AlB (space group C2/m) by r2SCAN → volume 11.0 Å³ per atom
ZrLa3N4 (space group I4_1/acd) by r2SCAN → volume 16.5 Å³ per atom
Zr4Ca3As3 (space group P4/nbm) by r2SCAN → volume 24.4 Å³ per atom
Co3ZrGe3 (space group R-3m) by r2SCAN → volume 13.8 Å³ per atom
orthorhombic CoLa2O4 by r²SCAN+U → volume 13.9 Å³ per atom [experiment: volume 13.50 Å³/atom (diffraction)]
Cu2CaO3 (space group C2/c) by r2SCAN → volume 11.5 Å³ per atom
CrBaS3 (space group Immm) by r2SCAN → volume 26.0 Å³ per atom
InScSr3Sb4 (space group Cm) by r2SCAN → volume 34.9 Å³ per atom